Calculated properties

Crystal	Symmetry	Case	Functional	Remark	Calculated bandgap energy [eV]	measured
sodium strontium tin selenide (NaSr$_4$SnSe$_4$)	P$\bar{4}$, tetragonal	-	HSE	-	0.80	-
cesium niobium antimonide (Cs$_3$Nb$_9$Sb$_7$)	P$\bar{6}$m2, hexagonal	no spin	r2SCAN+rVV10	-	0.00	-
BiZn8Co15S32	R-3m	-	HSE	-	0.99	-
X2-Y2SiO5	C2/c	-	HSE	-	6.50	optical gap = 6.69 eV (8 K)
vanadium manganese arsenide (V$_2$Mn$_3$As$_3$)	P6$_3$/mcm, hexagonal	-	HSE	-	0.00	-
cesium lead oxide (Cs$_2$Pb$_2$O$_3$)	Pnma, orthorhombic	-	HSE	-	3.32	-
silver indium fluoride (Ag$_3$InF$_6$)	P2$_1$/c, monoclinic	-	r2SCAN+rVV10	-	1.21	-
BaLaOs$_2$SSnZr$_3$	I4/mmm, tetragonal	-	r²SCAN	-	0.00	-
intermetallic ZrGaAl$_2$	P4/mmm, tetragonal	-	GGA-PBEsol	-	0.00	-
Mo2SiSe2S4	Cmm2	-	HSE	-	2.12	-
Al$_4$BFGaHNa$_8$O$_{26}$Si$_6$	P1, triclinic	-	HSE	-	4.99	-
B$_6$HfIn$_4$O$_{18}$Ru	P$\bar{1}$, triclinic	-	HSE	-	2.23	-
O$_4$SZn$_5$	Cmc2$_1$, orthorhombic	-	HSE	-	2.56	-
lanthanum gallium carbide (LaGaC$_6$)	C2/m, monoclinic	no spin	r2SCAN+D4	-	0.00	-
Ba$_3$GeO$_5$	P4/ncc, tetragonal	-	HSE	-	4.73	-
tungsten molybdenum oxide (WMoO$_6$)	P2$_1$, monoclinic	-	HSE	-	2.69	-
zircon (ZrSiO$_4$)	-	start: r²SCAN	GW (G0W0@r2SCAN)	-	7.30	band gap = 6.5 eV (body-centred tetragonal, approximate experimental value)
KLiCuTaS4	Ama2	-	HSE	-	3.21	-
tantalum molybdenum boride (TaMoB)	Fmmm, orthorhombic	-	r²SCAN	-	0.00	-
vanadium molybdenum carbide (V$_4$MoC$_4$)	P2$_1$/c, monoclinic	-	r²SCAN	-	0.00	-
intermetallic FeSn$_4$	P4/mmm, tetragonal	-	r²SCAN	-	0.00	-
F$_{16}$SeW$_3$	P1, triclinic	-	r2SCAN+rVV10	-	1.78	-
InGaS2	R3m	-	HSE	-	1.86	-
BaNi$_4$O$_{16}$SrV$_4$	I$\bar{4}$c2, tetragonal	-	r2SCAN+U	-	3.25	-
WSi2N4	R3m	-	evGW0	-	2.82	-
LaO$_6$SrTaZn	P2$_1$, monoclinic	-	HSE	-	5.66	-
BaBeH2F2	Pnma	-	r2SCAN0	-	6.30	-
Cd$_{14}$GeTe$_{16}$	Pmm2, orthorhombic	-	HSE	-	0.83	-
GeMgO$_6$Y$_2$	P2$_1$/c, monoclinic	-	HSE	-	6.68	-
cesium neodymium selenide (CsNdSe$_2$)	R$\bar{3}$m, rhombohedral	-	DD-r2SCANH	4f levels left out	3.17	-
TlScO2	R-3m	-	HSE	-	1.44	-
hafnium pyroarsenate (HfAs$_2$O$_7$)	Cc, monoclinic	-	r²SCAN	-	4.59	-